BaMg2S3 (Immm) | evGW0@r²SCAN | computed widest gap near the Fermi level: 3.517 eV | computed gap between filled and empty levels: 3.517 eV
HZn2BO4 (P21), copper-for-zinc substitution (CuZn) (site 2 of 2), on 1 of 8 sublattice sites | PBEsol (remark: doubtful) | computed widest gap near the Fermi level: 1.879 eV; vs measured: undoped HZn2BO4 (P21): band gap = 5.33 eV (powder, 295 K, diffuse reflectance)
TlPS3 (Immm), neutral sulfur vacancy (VS) (2-fold site), 40-atom supercell | HISS | computed widest gap near the Fermi level: 3.200 eV | computed gap between filled and empty levels: 3.200 eV
TeO2 (tellurium(IV) oxide) (C2/c), scandium-for-tellurium substitution (ScTe), on 1 of 8 sublattice sites | r²SCAN+rVV10 | computed widest gap near the Fermi level: 2.911 eV | computed gap between filled and empty levels: 0.000 eV; vs measured: undoped TeO2 (α, P41212): optical gap = 3.75 eV
BaSrSnO4 (Cmcm), lanthanum-for-strontium substitution (LaSr), on 1 of 6 sublattice sites | optB88-vdW | computed widest gap near the Fermi level: 2.571 eV | computed gap between filled and empty levels: 0.000 eV
cubic yttrium sesquioxide (Ia-3) | HSE03 | computed widest gap near the Fermi level: 5.410 eV | computed gap between filled and empty levels: 5.410 eV; vs measured: band gap = 5.6 eV (approximate)
Bi5SbS4Te5 (P3m1) | HSE06+D3(BJ) | computed widest gap near the Fermi level: 0.452 eV | computed gap between filled and empty levels: 0.452 eV
InGa3Al3N7 (R3m), neutral gallium-on-aluminum antisite defect (GaAl) (site 3 of 3), 42-atom supercell | PBEsol | computed widest gap near the Fermi level: 1.078 eV | computed gap between filled and empty levels: 1.078 eV
La2W3O12 (lanthanum(III) tungstate) (C2/c), scandium-for-lanthanum substitution (ScLa), on 1 of 4 sublattice sites | HSE06 | computed widest gap near the Fermi level: 5.276 eV | computed gap between filled and empty levels: 5.276 eV
Cu2MnZrS4 (Fmm2), gallium-for-manganese substitution (GaMn), on 1 of 4 sublattice sites | PBEsol (remark: doubtful: the moment doesn't fit the electron count, so bands are partly filled on this k-mesh) | computed widest gap near the Fermi level: 0.600 eV | computed gap between filled and empty levels: 0.000 eV
ordered Cd0.5Zn0.5S0.5Se0.5 (Pm) | BEEF-vdW | computed widest gap near the Fermi level: 0.894 eV | computed gap between filled and empty levels: 0.894 eV; vs measured: Cd0.5Zn0.5S0.5Se0.5 (wurtzite, P63mc): band gap = 2.43 eV (film, 300 K, optical transmission)
HfGe3O8 (P2/m), neutral interstitial lithium atom (Li_{i}), 48-atom supercell | HSE06 | computed widest gap near the Fermi level: 3.422 eV | computed gap between filled and empty levels: 0.000 eV
NaAgTl2F6 (R3), Cl substituting for F (2-fold site), 1 in 18 | HSE06 | computed widest gap near the Fermi level: 3.519 eV | computed gap between filled and empty levels: 3.519 eV
Sn2Se3 (tin sesquiselenide) (Cc), neutral tin vacancy (VSn) (4-fold site), 30-atom supercell | HSE06 | computed widest gap near the Fermi level: 1.062 eV | computed gap between filled and empty levels: 1.062 eV
FrLiZnPo2 (I-4m2), S substituting for Po, 1 in 10 | PBEsol | computed widest gap near the Fermi level: 0.607 eV | computed gap between filled and empty levels: 0.607 eV
Rb4CdZnSn2 (C2/m), In substituting for Cd, 16.7% In | HSE06 | computed widest gap near the Fermi level: 0.435 eV | computed gap between filled and empty levels: 0.000 eV
Zn2GeSi2O8 (C2/m), antimony-for-silicon substitution (SbSi), 10% Sb-doped | r²SCAN+D3(BJ)-ATM | computed widest gap near the Fermi level: 1.700 eV | computed gap between filled and empty levels: 0.713 eV
Rb2TiBrI5 (I4mm) | PBEsol | computed widest gap near the Fermi level: 0.641 eV | computed gap between filled and empty levels: 0.641 eV
Zn2WO4 (C2/c), S substituting for O (3-fold site), 1 in 16 | HSE06 | computed widest gap near the Fermi level: 1.708 eV | computed gap between filled and empty levels: 1.708 eV
CdZnSeTe (I212121), neutral Zn-on-Cd antisite (site 2 of 2), 32-atom cell | HSE06 | computed widest gap near the Fermi level: 1.656 eV | computed gap between filled and empty levels: 1.656 eV
RaPdO3 (P63mc) | HISS | computed widest gap near the Fermi level: 3.960 eV | computed gap between filled and empty levels: 3.960 eV
BeHg6Te7 (R3), neutral beryllium self-interstitial (Be_{i}), 28-atom supercell | HSE06 | computed widest gap near the Fermi level: 0.383 eV | computed gap between filled and empty levels: 0.383 eV
tavorite FeSO4F (C2/c), manganese-for-iron substitution (MnFe), on 1 of 4 sublattice sites | HSE06 (remark: not the ground state) | computed widest gap near the Fermi level: 3.039 eV | computed gap between filled and empty levels: 3.039 eV | net spin moment of the cell: 19 μB | largest spin moment on one atom: 4.257 μB
PbBiO2F (P21/m), In substituting for Pb, 1 in 6 | PBE0 (remark: doubtful) | computed widest gap near the Fermi level: 1.921 eV